Simulation summary

Tl2HgBr4 (Pbam); r²SCAN+rVV10; net moment: 0.00 μB/atom
YRhIn (P-62m); DFT-r2SCAN; volume: 21.1 Å³/atom
LiGaSi2O6 (C2); DFT-r2SCAN; volume: 16.6 Å³/atom; vs experiment: LiGaSi2O6 (P21/c): volume 10.08 Å³/atom (273 K, diffraction)
Hf11Ge5O32 (P2); DFT-HSE06; volume: 11.1 Å³/atom
KNa2Bi (Fm-3m); r²SCAN+rVV10; density: 4.10 g/cm³; cohesive energy: 1.96 eV/atom
lanthanum chromate(V) (I41/amd); DFT-PBE; volume: 15.3 Å³/atom
LaPdSnGe2 (P4mm); DFT-PBEsol; energy of formation: -0.71 eV/atom
Y3NiSi3 (Imm2); DFT-r2SCAN; density: 4.77 g/cm³; energy above competing phases: 52 meV/atom; cohesive energy: 5.28 eV/atom; states at Fermi level: 0.63 per eV per atom
CsAgCuF6 (C2/c); DFT-r2SCAN; energy of formation: -1.93 eV/atom
In2SiTe5 (Imm2); DFT-r2SCAN; energy of formation: -0.29 eV/atom
CrNbO2 (P-6m2); DFT-r2SCAN; density: 6.04 g/cm³; energy above competing phases: 68 meV/atom; cohesive energy: 5.96 eV/atom; states at Fermi level: 0.07 per eV per atom
infinite-layer NdNiO2; r²SCAN+U (remark: 4f moments left out); largest atomic moment: 1.12 μB; magnetisation: 0.00 T; size of the spin polarisation at Fermi level: 0.0 %; lead of parallel spins over the best other order: -48 meV per magnetic atom
Cs2Cd2In (I4/mmm); DFT-r2SCAN; volume: 40.8 Å³/atom
K2HgPdF6 (Fm-3m); DFT-r2SCAN; density: 4.88 g/cm³; energy above competing phases: 52 meV/atom; cohesive energy: 3.26 eV/atom
HfFe2P2 (Pnma); DFT-r2SCAN; density: 9.41 g/cm³; cohesive energy: 5.24 eV/atom
PaRh6GeAs3 (P-6m2); DFT-r2SCAN; energy of formation: -0.69 eV/atom
PdTeSe4 (P-1); r²SCAN+rVV10; exfoliation energy: 25.6 meV/Å²
Be2(BO3)F (R-3c); DFT-PBE; net moment: 0.00 μB/atom
zircon-type thorium germanate; DFT-PBE; energy of formation: -2.77 eV/atom
Mn2FeGe2 (Pnma); DFT-r2SCAN; energy of formation: -0.10 eV/atom
LuPb3 (Pm-3m); DFT-r2SCAN; volume: 28.2 Å³/atom
HfWI7 (Cm); r²SCAN+rVV10; density: 6.18 g/cm³; energy above competing phases: 39 meV/atom; cohesive energy: 3.41 eV/atom
RbHgCl3 (Pm-3m); r²SCAN+rVV10; density: 4.51 g/cm³; cohesive energy: 2.53 eV/atom; states at Fermi level: 0.038 per eV per atom
Cs2AgAuCl6 (P4/mmm); HSEsol; density: 4.54 g/cm³; energy above competing phases: 39 meV/atom